DFT results

Crystal, Symmetry, System, Functional, Remark, Result, measured
rhombohedral diindium trioxide (In2O3), No. 160, -, LDA, doubtful: it includes the strain energy of another functional's geometry, heat of formation -1.79 eV atom⁻¹, In2O3 (Ia-3): formation enthalpy = -930.9 kJ/mol (298 K)
monoclinic PdNiCo4Fe6, No. 12, -, PBEsol, -, magnetization M 2.04 μ_B/atom, -
tetragonal Co2CaSi2, No. 139, "(001) in-plane biaxial strain of +2.4%, no out-of-plane cell relaxation", HSE06, -, calculated band gap Eg 0.00 eV, -
A15 AuTa3, -, -, r²SCAN, without LO-TO splitting, top zone-centre optical mode 228 cm⁻¹, -
Ga5P3As2, R3m, -, r²SCAN, -, lowest optical-branch frequency at the BZ center (negative for an imaginary mode) 50.66 cm⁻¹; directionally averaged lattice thermal conductivity κL at 300 K 36.65 W/(m·K); lattice thermal conductivity perpendicular to the c axis at 300 K 40.89 W/(m·K); average lattice thermal conductivity of the isotopically pure crystal at 300 K 37.77 W/(m·K), -
aluminium arsenide (AlAs), -, +0.75% isotropic strain within the (110) plane, PBEsol, without LO-TO splitting, top zone-centre optical mode 351 cm⁻¹, "unstrained AlAs (zinc blende, F-43m): highest zone-centre phonon = 363 cm⁻¹ (Raman)"
rhombohedral ZnCuCa2, No. 160, -, r2SCAN+D3(BJ), -, calculated band gap Eg 0.00 eV, -
tetragonal GaIr3, No. 123, -, PBEsol, -, second-order elastic constant C13 217.2 GPa; second-order elastic constant C33 414.8 GPa; second-order elastic constant C44 78.31 GPa; direction-averaged Drude plasma frequency 6.229 eV; intraband plasma energy for polarisation parallel to the basal plane 6.615 eV; ⟨ρλ⟩ (orientational average) 6.996 10⁻¹⁶ Ω m², -
monoclinic InSeO3F, No. 11, -, LDA, -, volume 14.4 Å³ per atom, -
rock-salt zirconium(IV) carbide, No. 225, -, PBEsol, -, incompressibility 237 GPa, bulk modulus = 206 GPa (298 K)
tetragonal CuCsC2, No. 123, -, LDA, doubtful, hole effective mass (harmonic mean over directions) 0.674 m₀, -
orthorhombic InTlF2, No. 74, -, vdW-DF-cx, -, heat of formation -1.76 eV atom⁻¹, -